When bcc V is calculated with r²SCAN+D4, the a-axis lattice constant is 2.976 Å. Experiment gives it a = 3.026 Å.
When scheelite CaWO₄ is calculated with r²SCAN, the a-axis lattice constant is 5.241 Å and the lattice parameter c is 11.345 Å. Experiment gives it a = 5.25, c = 11.39 Å (scheelite).
When PrNi (Cmcm) is calculated with rev-vdW-DF2, the a-axis lattice constant is 3.834 Å, the lattice parameter b is 10.572 Å and the lattice parameter c is 4.319 Å. Measurements on PrNi (Cmcm) find a = 3.831, b = 10.543, c = 4.369 Å (diffraction, on the paper's own axes).
We ran HSE06+D3 on hexagonal VSi₂ and found that its a-axis lattice constant is 4.439 Å and its lattice parameter c is 6.226 Å. When it is measured, a = 4.562, c = 6.359 Å (hexagonal, CrSi2 type).
When Cs2CuNbSe4 (Fddd) is calculated with r²SCANh, the a-axis lattice constant is 5.800 Å, the lattice parameter b is 14.749 Å and the lattice parameter c is 25.770 Å. When Cs2CuNbSe4 (Fddd) is measured, a = 5.804, b = 14.486, c = 25.418 Å (293 K, X-ray diffraction, on the paper's own axes).
When Ru₂VGe (Fm-3m) is calculated with revTPSS, the a-axis lattice constant is 5.962 Å.
When monoclinic ZrO2 (P21/c) is calculated with LAK, the a-axis lattice constant is 5.209 Å, the lattice parameter b is 5.239 Å, the lattice parameter c is 5.417 Å and the lattice parameter β is 99.26 deg. When it is measured, a = 5.145, b = 5.208 Å (monoclinic (baddeleyite), on the paper's own axes).
When half-Heusler MnNiSb (F-43m) is calculated with MS2, the a-axis lattice constant is 5.852 Å. In experiments on it, a = 5.904 Å (half-Heusler).
We ran r²SCAN+D3 on tetragonal ADA (NH₆AsO₄) and found that its a-axis lattice constant is 7.571 Å and its lattice parameter c is 7.652 Å. Experimentally, it has a = 7.694, c = 7.718 Å (tetragonal, paraelectric).
We ran r²SCAN on AgBiP₂S₆ (P-1) (remark: it relaxed far from the starting structure) and found that its a-axis lattice constant is 6.460 Å, its lattice parameter b is 7.340 Å, its lattice parameter c is 9.816 Å and its interaxial angle alpha is 93.81 deg. Experiment gives it a = 6.383, b = 7.144, c = 9.537 Å (single crystal, 298 K, single-crystal X-ray diffraction, on the paper's own axes).
When CePt (Cmcm) is calculated with revTPSS, the a-axis lattice constant is 3.783 Å, the lattice parameter b is 10.943 Å and the lattice parameter c is 4.403 Å. In experiments on it, a = 3.884, b = 10.845, c = 4.516 Å (diffraction, on the paper's own axes).
When RbCoF3 (Pm-3m) is calculated with rVV10, the a-axis lattice constant is 4.149 Å. Experiment gives it a = 4.13 Å.
When jadarite NaLiHSiB₃O₈ is calculated with SCAN, the a-axis lattice constant is 6.721 Å, the lattice parameter b is 13.769 Å, the lattice parameter c is 7.642 Å and the lattice parameter β is 124.17 deg.
When antifluorite K₂Se is calculated with r²SCAN, the a-axis lattice constant is 7.682 Å. In experiments on it, a = 7.692 Å (antifluorite).
When pyrochlore Y₂Ti₂O₇ is calculated with revTPSS, the a-axis lattice constant is 10.117 Å. Measurements on it find a = 10.09 Å (pyrochlore, X-ray diffraction).
When HfAu₃ (Pmmn) is calculated with r²SCAN, the a-axis lattice constant is 4.814 Å, the lattice parameter b is 6.059 Å and the lattice parameter c is 4.909 Å.
We ran BEEF-vdW on cubic perovskite TlMnCl₃ (Pm-3m) and found that its a-axis lattice constant is 5.116 Å. Experiment gives it a = 5.025 Å (G0, cubic perovskite, 297 K).
When NbN (Fm-3m) is calculated with PBE0, the a-axis lattice constant is 4.380 Å. Experimentally, NbN (Fm-3m) has a = 4.4 Å (fcc).
When chalcopyrite CdGeAs₂ is calculated with PBE0, the a-axis lattice constant is 5.978 Å and the lattice parameter c is 11.306 Å. Experimentally, it has a = 5.942 Å (chalcopyrite, X-ray diffraction).
We ran r²SCAN-L on TlAsS₂ (P2₁/c) and found that its a-axis lattice constant is 6.228 Å, its lattice parameter b is 11.513 Å, its lattice parameter c is 12.603 Å and its lattice parameter β is 104.75 deg.
When orpiment (As₂S₃) (P2₁/c) is calculated with HSE06, the a-axis lattice constant is 4.683 Å, the lattice parameter b is 11.064 Å, the lattice parameter c is 12.065 Å and the lattice parameter β is 112.49 deg. Experimentally, it has a = 4.263, b = 9.606, c = 12.184 Å (monoclinic alpha (orpiment), 300 K, P21/c setting, synchrotron powder XRD, on the paper's own axes).
When HoNiSb (F-43m) is calculated with revPBE, the a-axis lattice constant is 6.377 Å. Experimentally, it has a = 6.262 Å (diffraction).
When magnetoplumbite-type BaFe₁₂O₁₉ is calculated with r²SCANh, the a-axis lattice constant is 5.876 Å and the lattice parameter c is 23.096 Å. As measured, BaFe12O19 (P63/mmc) has a = 5.89, c = 23.19 Å (magnetoplumbite).
When LiLuF₄ (I4₁/a) is calculated with PBE, the a-axis lattice constant is 5.189 Å and the lattice parameter c is 10.652 Å. In the lab, it shows a = 5.13, c = 10.55 Å.
When LuSi (Cmcm) is calculated with revPBE+D3, the a-axis lattice constant is 4.083 Å, the lattice parameter b is 10.116 Å and the lattice parameter c is 3.698 Å. When it is measured, a = 4.15, c = 3.75 Å (on the paper's own axes).
When Li₂MoO₃(TeO₃) (P2₁/c) is calculated with vdW-DF-cx, the a-axis lattice constant is 5.367 Å, the lattice parameter b is 12.991 Å, the lattice parameter c is 8.464 Å and the lattice parameter β is 124.78 deg.
When fluorite EuF₂ is calculated with PBE, the a-axis lattice constant is 5.878 Å. Experiment gives EuF2 (Fm-3m) a = 5.836 Å (fluorite).
When cubic CaTiO₃ (Pm-3m) is calculated with HSE06+D3, the a-axis lattice constant is 3.811 Å. Experiment gives CaTiO3 (Pm-3m) a = 3.81 Å (perovskite (E2_1), indexed as cubic perovskite type).
When Cs₂Hg₃S₄ (Ibam) is calculated with AM05, the a-axis lattice constant is 6.365 Å, the lattice parameter b is 11.727 Å and the lattice parameter c is 14.432 Å. When it is measured, a = 6.278, b = 11.601, c = 14.431 Å (293 K, diffraction, on the paper's own axes).
When B2 RhGa (Pm-3m) is calculated with optB86b-vdW, the a-axis lattice constant is 3.018 Å. Experiment gives it a = 3.006 Å (B2).
When karrooite (MgTi₂O₅) (Cmcm) is calculated with rev-vdW-DF2, the a-axis lattice constant is 3.737 Å, the lattice parameter b is 9.758 Å and the lattice parameter c is 10.056 Å. As measured, MgTi2O5 (Cmcm) has a = 3.745, b = 9.749, c = 9.991 Å (powder XRD, on the paper's own axes).
We ran vdW-DF3-opt2 on MgO and found that its a-axis lattice constant is 4.222 Å. Experiment gives it a = 4.21 Å (NaCl type, 273 K, regression of lattice parameter data, value at 0 C).